At the PBEsol level, Ru9Mo in P-6m2 shows a V/N of 13.5 Å³/atom.
According to rVV10, C6H3Cl3 in C2/c (remark: doubtful) has an average electron effective mass of 1.13 m0.
At the PBEsol level, Cs2MgMnAg2S4 in C222 shows a magnetic moment of 0.50 μB/atom.
According to r²SCAN+D3(BJ), ordered In0.75Ga0.25Se in R3m (+1% biaxial strain in the (0001) plane) has an elastic strain energy of 1.509 meV per atom and an average in-plane normal stress (+ tensile, − compressive) of 0.897 GPa.
According to rev-vdW-DF2, hexagonal cadmium selenide has a formation enthalpy of -0.56 eV per atom. In experiments on it, the formation enthalpy is -136.6 kJ/mol (α, 298.15 K, emf).
At the rVV10 level, C16H8F6O6S2 in P-1 (at 1.5 GPa) shows a V/N of 10.2 Å³/atom. In the lab, C16H8F6O6S2 (P-1) at ambient pressure shows a volume of 11.34 Å³/atom (100 K, diffraction).
At the PET-OMAD-S (machine-learned potential) level, Ga2AlB2P5 in R3m shows a lowest optical phonon frequency at Γ (imaginary shown as negative) of 59.49 1/cm.
At the vdW-DF3-opt1 level, calcium gallium oxide (Ca6Ga2O) in Fm-3m shows a V/N of 24.7 Å³/atom.
According to PET-OMat-S (machine-learned potential), MnFe3 in P2/m has a G_VRH of 81.04 GPa, an E_VRH of 210.1 GPa, a Voigt-Reuss-Hill Poisson ratio ν_VRH of 0.296, a longitudinal acoustic velocity (polycrystalline average) of 5.820 km s⁻¹, a speed of sound (shear waves, polycrystal) of 3.133 km s⁻¹ and a Debye temperature ΘD from the average sound velocity of 465.6 K.
At the r²SCAN+rVV10 level, intermetallic RhCu11 in C2/m shows a formation enthalpy of 0.01 eV per atom.
At the r2SCAN level, IrRuZnGa in F-43m (-2% biaxial strain in the (110) plane) shows a V/N of 13.3 Å³/atom.
At the SevenNet-l3i5 (machine-learned potential) level, strontium copper zirconium selenide (Sr2Cu2ZrSe5) in C2/m shows a V/N of 23.9 Å³/atom.
According to HSE06, Al4BAs5 in I-4m2 (on the lattice of Al4BP5) has a calculated minimum direct band gap of 1.430 eV and a directionally averaged hole effective mass (harmonic mean) of 0.290 m0.
At the WC level, lithium silver niobium selenide (LiAg2NbSe4) in P-42m shows a calculated minimum direct band gap of 1.313 eV.
According to PBEsol, lithium radium titanium selenide (Li2RaTiSe4) in I-42m has a directionally averaged hole effective mass (harmonic mean) of 0.696 m0, a G_VRH of 13.48 GPa, an E_VRH of 35.87 GPa, a C11 of 58.80 GPa and a C12 of 30.23 GPa.
At the HSE06 level, palladium indium tin antimonide (Pd4InSn2Sb) in Pmm2 (remark: without LO-TO splitting) shows a highest-frequency Γ mode without LO–TO splitting of 176 1/cm.